| formula | symmetry | system | method | remark | result | observed |
|---|---|---|---|---|---|---|
| TiPd4Ge3 | I4/mmm | - | PBEsol | - | B_0 154 GPa | - |
| HfZrSiO6 | I4mm | - | RPA@r²SCAN | - | heat of formation -2.89 eV/atom | - |
| YB2C | Pmma | - | HSE06 | doubtful: it includes the strain energy of another functional's geometry | heat of formation -0.49 eV/atom | - |
| Cr4Co2CAs | P-3m1 | fixed Cr4Zn2CAs cell | PBEsol+DMFT | - | maximum long-time d-shell magnetic moment in the paramagnetic phase 1.742 Bohr magnetons; largest instantaneous d-shell magnetic moment 2.721 Bohr magnetons; quasiparticle mass renormalization 2.234 | - |
| PbCoS2 | P4/nmm | spins ferromagnetic | GAM | doubtful | magnetic moment 0.17 μ_B/atom | - |
| Cd4Pd2GaAl | P-6m2 | fixed Mg4Pd2GaAl cell | HSE06 | - | calculated electronic band gap 0.00 eV | - |
| CuPbF6 | P-3 | - | WC | doubtful: it includes the strain energy of another functional's geometry | heat of formation -1.68 eV/atom | - |
| CuPN2 | I-42d | (100) plane strained biaxially by +0.8% | TASK | - | conduction-band effective mass 0.39 m0 | - |
| BaVI4 | P2/m | - | LDA | doubtful: it includes the strain energy of another functional's geometry | heat of formation -1.29 eV/atom | - |
| CoAg2Al2 | R3m | spins ferromagnetic | r²SCAN-L | - | N(E) within ~0.4 eV of E_F 0.483 states/eV per atom; spin polarization near the Fermi level -30.16 %; largest on-site spin moment 1.387 Bohr magnetons | - |
| cesium hexafluororhenate(IV) (Cs2ReF6) | P-3m1 | (0001) plane strained biaxially by +1.5% | LDA | - | magnetic moment 0.33 μ_B/atom | - |
| C4Cl3CoO4Ge | R3 | - | PET-OMat-S+D3(BJ) (machine-learned potential) | - | lowest optical phonon frequency at Γ (imaginary shown as negative) 51.73 1/cm | - |
| PtV2S6 | C2/m | - | PBEsol+DMFT | - | maximum long-time d-shell magnetic moment in the paramagnetic phase 0.087 Bohr magnetons; largest instantaneous d-shell magnetic moment 1.752 Bohr magnetons; quasiparticle mass renormalization 1.065 | - |
| Ga3AlPAs3 | P3m1 | - | PBEsol | - | heat of formation -0.35 eV/atom | - |
| Fe2Pd2Ni5 | C2/m | (010) plane strained biaxially by +3% | HSE06 | - | N(E) within ~0.2 eV of E_F 0.364 states/eV per atom; spin polarization near the Fermi level -44.00 %; largest on-site spin moment 3.475 Bohr magnetons | - |
| FeCo7 | P-6m2 | - | PBEsol | - | magnetic moment 1.66 μ_B/atom | - |
| hafnium diselenide (HfSe2) | Pca2_1 | - | GLLB-SC | - | calculated minimum vertical band gap 1.983 eV | HfSe2 (1T, P-3m1): smallest direct gap 2.02 eV (reflectivity) |
| I2Br | C2 | +1% uniaxial strain along [100], other dimensions held | DD-r²SCANH | doubtful: differences from other cells or methods may come from unequal k-meshes, smearings or other settings | calculated electronic band gap 2.18 eV | - |
| AgPd5Cd2 | I4/mmm | - | HSE06 | - | N(E) within ~0.2 eV of E_F 0.288 states/eV per atom | - |
| Li5HCl4 | I4/mmm | +1% [110] uniaxial strain | SevenNet-0+D3(BJ) (machine-learned potential) | - | average volume per atom 14.9 Å3/atom | - |
| Ta2Ir2Zn | P4/mbm | - | MACE-MPA-0 (machine-learned potential) | - | heat of formation -0.38 eV/atom | - |
| V2MoSe6 | P-1 | ordered variant in C2/m | LDA | - | calculated electronic band gap 0.00 eV | - |
| iron(III) oxide (Fe2O3) | Ia-3 | - | LDA | - | magnetic moment 0.97 μ_B/atom | Fe2O3 (γ (maghemite)): saturation moment per atom 0.478 μB |
| Ti3FeAl4 | P4/mmm | - | MACE-MPA-0 (machine-learned potential) | - | C44 125.2 GPa; VRH Poisson's ratio 0.269; longitudinal acoustic velocity (polycrystalline average) 7.323 km/s; aggregate shear-wave velocity V_S 4.117 km/s; Debye temperature from elastic constants 552.3 K | - |